Formula, Space group, Case, experiment, Method, Remark, Result
B4 MgO, -, -, "MgO (Fm-3m): electronic permittivity 2.95 (table mostly at 300 K), refractive index 1.7366 (at 589 nm, isotropic)", DFT-PBEsol, -, lowest optical phonon at the zone centre (negative if imaginary) 190.3 cm⁻¹; mean electronic relative permittivity 3.058; long-wavelength refractive index (mean over directions) 1.749; birefringence (extraordinary less ordinary index) 0.031
Sr2SnS4, Ama2, biaxially strained by -1.2% in the (010) plane, "Sr2SnS4 (Ama2): a = 9.977, b = 10.311, c = 7.243 Å (powder X-ray diffraction, on the paper's own axes); unstrained Sr2SnS4 (orthorhombic): density 3.66 g/cm³ (alternative orthorhombic cell, X-ray density)", DFT-PBEsol, -, lattice constant a 9.827 Å; lattice constant b 10.35 Å; lattice constant c 7.122 Å; density 3.870 g/cm³; mean distance to the nearest neighbour 2.531 Å; shortest distance from S to its first shell of neighbours 2.390 Å
MgNb2O6, P42/mnm, -, "MgNb2O6 (Pbcn): highest zone-centre phonon 906.8 cm⁻¹ (powder, doped, Raman)", SevenNet-l3i5 (machine-learned potential), without LO-TO splitting, highest zone-center phonon frequency 815 cm-1
GaSb, F-43m, fixed InSb cell, "unstrained GaSb (zincblende, F-43m): bulk modulus 56.3 GPa", PET-OMat-S (machine-learned potential), -, bulk modulus 16 GPa
Sr2TiFeO6, P4/mmm, -, -, DFT-r2SCAN, doubtful: it includes the strain energy of another functional's geometry, formation energy -2.86 eV/atom
ScInAl2O6, P-3m1, at 3 gigapascals, -, TPSS, -, mean electron effective mass 0.43 m_e
NaAuAs, P63/mmc, -, -, PET-MAD-S 1.6 (machine-learned potential), -, bulk modulus 43 GPa
YAlGaN3, P3m1, -, -, DFT (LDA), -, density 6.040 g/cm³; mean distance to the nearest neighbour 2.145 Å; lattice constant a 3.109 Å; lattice constant c 7.477 Å; mean distance from the Al site to its 6 nearest neighbours 2.110 Å
NbTiN2, P4/mmm, -, -, DFT-PBEsol, -, volume 10.0 Å³/atom
SrPbTi2O6, P4/mmm, biaxially strained by -0.75% in the (001) plane, -, revTPSS, -, volume 12.1 Å³/atom
ordered Zr0.5Hf0.5Si, P21/m, -, -, DFT-PBEsol, -, density of states within about 0.2 eV of the Fermi level 0.239 states/eV per atom
HfN, P63/mmc, -, HfN (Fm-3m): volume 11.53 Å³/atom (diffraction), MACE-MPA-0 (machine-learned potential), -, volume 11.7 Å³/atom
NbW3, P4/mmm, -, -, DFT-PBE, -, density of states within about 0.2 eV of the Fermi level 0.378 states/eV per atom; mean Fermi velocity 8.027 10⁵ m/s
ordered PbSiSe1.5Te1.5, Cm, -, -, DFT (LDA), -, theoretical band gap 0.00 eV
TiNbO4, P-4m2, -, -, DFT-PBE, -, volume 10.6 Å³/atom
Pt10In2CTe, Pmmm, -, -, optB88-vdW, -, density of states within about 0.4 eV of the Fermi level 0.368 states/eV per atom